ordered Sn0.5Si0.125Ge0.375 [No. 25], +6.75% shear strain between [001] and [100] by DFT (r2SCAN) -> lowest zone-centre optic mode frequency (negative when imaginary) 34.74 cm⁻¹
RbMgBi [P4/nmm], -0.75% biaxial strain in the (110) plane by DFT (r2SCAN) (remark: without LO-TO splitting) -> maximum zone-center phonon frequency (no LO-TO splitting) 246 cm⁻¹
Ca4Te3O [No. 221] by DFT-PBEsol -> formation enthalpy -1.60 eV/atom
Pb2Cu2ScCa [No. 164], +1% biaxial strain in the (0001) plane by DFT (r2SCAN) -> out-of-plane strain normal to (0001) -1.721 %
Cu2CaAs2 [No. 164] by HSE12 -> near-Fermi-level density of states (DOS, window half-width ≈ 0.2 eV) 0.394 states/eV per atom
MoNa2O2S2 [No. 15] by hybrid DFT (HSE06) -> calculated minimum vertical band gap 3.010 eV
GaNi2Ag [No. 123] by TM -> volume 12.7 Å³ per atom
CaB2Se4 [No. 66] by HISS+SOC -> volume 21.0 Å³ per atom
BaPt2Zn2 [I4/mmm], +2.25% shear strain between [100] and [001] by HISS -> near-Fermi-level density of states (DOS, window half-width ≈ 0.2 eV) 0.251 states/eV per atom, energy relative to the unstrained structure 1.319 meV/atom, shear component of the stress tensor 0.875 GPa
gamma-copper(I) iodide [No. 216], at 1 GPa by DFT (LDA) (remark: without LO-TO splitting) -> maximum zone-center phonon frequency (no LO-TO splitting) 163 cm⁻¹; vs expt.: CuI (F-43m) at ambient pressure: highest zone-centre phonon = 133 cm⁻¹ (single crystal, 80 K, Raman)
carbon dioxide [No. 9] by hybrid DFT (HSE06) -> calculated minimum vertical band gap 9.725 eV
RbNbO3 [R3m] by DFT (r2SCAN) -> a 5.779 angstrom, lattice parameter c 7.116 angstrom, ρ 5.479 g/cm³, mean nearest-neighbour distance 2.068 angstrom, Rb–neighbour distance averaged over the 12 closest atoms 2.897 angstrom
BaRbAs [No. 129] by DFT (r2SCAN) -> formation enthalpy -0.95 eV/atom
AlHg2CuSe2S2 [No. 42] by hybrid DFT (HSE06) -> calculated bandgap 1.12 eV
TaAu3Te4 [No. 215] by PET-OMat-S (machine-learned potential) -> bulk elastic modulus 21 GPa
NbCrSr2O6 [No. 12] by HSE12 (remark: not the ground state; without LO-TO splitting) -> maximum zone-center phonon frequency (no LO-TO splitting) 873 cm⁻¹
Ag2SrS2 [No. 141], -1% uniaxial strain along [110] by M08-SO -> calculated bandgap 4.80 eV
AuAgCs4PAs [No. 8] by DFT-PBEsol (remark: doubtful) -> average electronic part of the relative permittivity 7.484, direction-averaged n(0) 2.736
Ba4AsSe2Cl [P2/m] by PET-MAD-S 1.6+D3(BJ) (machine-learned potential) -> volume 35.8 Å³ per atom
Sn5SSe4 [I4/mmm] by SevenNet-l3i5 (machine-learned potential) -> VRH shear modulus G 20.71 GPa, modulus of elasticity (Hill average) 54.58 GPa, stiffness matrix element C11 77.67 GPa, stiffness matrix element C12 53.53 GPa, stiffness matrix element C13 18.34 GPa, stiffness matrix element C33 112.4 GPa
Na2RuI6 [R-3] by rVV10 -> bulk elastic modulus 19 GPa
AuLaSO2 [No. 4] by SevenNet-l3i5+D3(BJ) (machine-learned potential) -> formation enthalpy -1.46 eV/atom
ZnCuAgSiTe4 [No. 82] by r2SCAN+D4 -> calculated bandgap 0.83 eV
Al3Mn4Si [No. 123] by DFT-PBEsol -> total magnetic moment per atom 0.76 μ_B/atom